At the HSE06 level, ordered Ga0.75Al0.25N (No. 121) shows a theoretical least direct gap of 3.63 eV, a density of 5.45 g/cm³ and an energy above competing phases of 14 meV/atom. Experimentally, Ga0.75Al0.25N (alloy, P63mc) has a band gap of 3.95 eV (film, 106 nm, 300 K, spectroscopic ellipsometry).
At the r2SCAN level, MgCdZnO3 (No. 6) shows a theoretical least direct gap of 1.53 eV.
According to HSEsol, Ba2Sb2Te5 (No. 19) has a theoretical least direct gap of 1.26 eV, a theoretical band gap with spin-orbit coupling of 1.02 eV, a density of 6.02 g/cm³ and an energy above competing phases of 55 meV/atom.
According to r²SCAN+U, La2TbTiO6 (No. 26) (remark: 4f levels left out) has a theoretical least direct gap of 1.33 eV.
According to r²SCAN+rVV10, YAl3Se6 (No. 1) has a theoretical least direct gap of 1.64 eV.
At the HSE06 level, magnesium cyanamide (MgCN2) (No. 194) shows a theoretical least direct gap of 5.37 eV.
At the r2SCAN level, SrScRhS4 (P21/m) shows a theoretical least direct gap of 1.59 eV.
At the r²SCAN+U level, La2CuFeO5 (No. 187) shows a theoretical least direct gap of 1.79 eV.
According to r2SCAN, AgAlO2 (P42/mcm) has a theoretical least direct gap of 1.86 eV.
At the r2SCAN level, ZnInHfN3 (No. 166) shows a theoretical least direct gap of 0.52 eV.
At the r²SCAN+U level, TaWO5 (No. 14) shows a theoretical least direct gap of 0.87 eV.
At the HSE06 level, TiTcO4 (No. 113) shows a theoretical least direct gap of 2.28 eV.
At the r²SCAN+rVV10 level, Cu2RuS3 (No. 29) shows a theoretical least direct gap of 0.43 eV.
At the HSE06 level, Hf2N2S (No. 71) shows a theoretical least direct gap of 3.20 eV, a density of 8.34 g/cm³ and an energy above competing phases of 42 meV/atom.
At the HSE06+D3 level, MgGeO2(OH)2 (No. 4) shows a theoretical least direct gap of 5.41 eV and a density of 4.42 g/cm³.
According to r²SCANh, CuMg4V2O10 (C2) has a theoretical least direct gap of 1.76 eV, a density of 3.92 g/cm³ and an energy above competing phases of 85 meV/atom.